Computed values

DFT-PBE run on Co₄Hf₄Ge₇ [No. 139], -0.5% biaxial strain in the (001) plane finished: lattice constant a = 13.13 Å, lattice constant c = 5.223 Å, density = 10.75 g/cm³, mean distance to the nearest neighbour = 2.526 Å, shortest distance from Ge to its first shell of neighbours = 2.424 Å, longest distance from Ge to its first shell of neighbours = 3.143 Å
GFN1-xTB (tight binding) run on B7N4P3 [R3m], +1.5% biaxial strain in the (0001) plane finished: computed band gap = 0.8 eV
DFT-PBEsol run on LiPtGa₂ [No. 225] finished: mean distance to the nearest neighbour = 2.644 Å, lattice constant a = 6.105 Å, mean distance from the Ga site to its 8 nearest neighbours = 2.644 Å; vs observed: a = 6.055 Å (diffraction)
BLYP run on Li₂AgF₃ [No. 12] (remark: doubtful: it relaxed to a cell whose proportions differ from the given one's by over 8%) finished: hole mass (harmonic mean over directions) = 3.106 m_e
RPBE run on HfZr2TiO8 [I-4], +0.5% biaxial strain in the (110) plane finished: computed smallest direct gap = 3.445 eV
LAK run on WVN₂ [No. 194], +3.6% uniaxial strain along [11-20] finished: computed band gap = 0.0 eV
DFT-PBE run on GeHf₂O₆ [No. 5], +3.6% biaxial strain in the (100) plane finished: mean electron effective mass = 0.65 m_e
PET-OMat-S+D3(BJ) (machine-learned potential) run on 1T-SnSe2 [P-3m1], -0.75% uniaxial strain along [1-100] finished: lowest optical phonon at the zone centre (negative if imaginary) = 118.0 cm⁻¹
DFT-PBEsol run on In₂Ga₄P₅As [No. 8], -2.4% uniaxial strain along [100] finished: mean electron effective mass = 0.10 m_e
MACE-MPA-0 (machine-learned potential) run on orthorhombic BaTiO₃, +3.6% biaxial strain in the (001) plane, other dimensions held finished: energy relative to the unstrained cell = 30.83 meV/atom, mean in-plane stress, positive in tension = 9.123 GPa
DFT-PBEsol run on Sb₂S₃, two-dimensional crystal (remark: without LO-TO splitting) finished: highest zone-center phonon frequency = 289 cm-1
rigid-ion Morse (force field) run on CaBaZr₂O₆ [No. 99] (remark: doubtful) finished: lowest optical phonon at the zone centre (negative if imaginary) = -84.53 cm⁻¹
DFT-PBEsol run on Ruddlesden-Popper Sr₂SnO₄ [No. 139], -0.5% biaxial strain in the (001) plane finished: volume = 15 Å³/atom
DFT-r2SCAN run on Ba₃HfTi₂O₉ [No. 25], +0.8% biaxial strain in the (001) plane (remark: doubtful) finished: hole mass (harmonic mean over directions) = 1.296 m_e
MACE-MPA-0 (machine-learned potential) run on KLiTa₂O₆ [No. 155] finished: formation energy = -2.8 eV/atom
DFT (LDA) run on La₂TiFeO₆ [No. 123] finished: formation energy = -3.3 eV/atom